Computed values

tetragonal NO2SrTa (space group I4cm)
functional: DD-RSH-CAM
calculated bandgap: 3.64 eV
measured: NO2SrTa (tetragonal perovskite, I4/mcm): band gap 2.1 eV (powder, diffuse reflectance)

La2Sc4In3Ga3 (space group I4/mmm)
functional: DFT-r2SCAN
average DOS within approximately ±0.4 eV of the Fermi level: 0.624 states/eV per atom
maximum zone-centre phonon frequency ω_max of the modelled cell: 232.2 cm⁻¹
energy of mixing ΔE_mix (reference states: LaSc2In3 and LaSc2Ga3, both in space group P4/mmm): 30.26 meV per atom

rhombohedral FeLiO3 (space group R-3)
functional: BEEF-vdW
largest local spin magnetic moment μ_spin: 2.222 Bohr magnetons

monoclinic AgCsO2Pd (space group C2/m), on the lattice of CsKPdO2
functional: mBEEF
remark: doubtful: the gap is so narrow that the bands may be crossed or inverted
calculated bandgap: 0.11 eV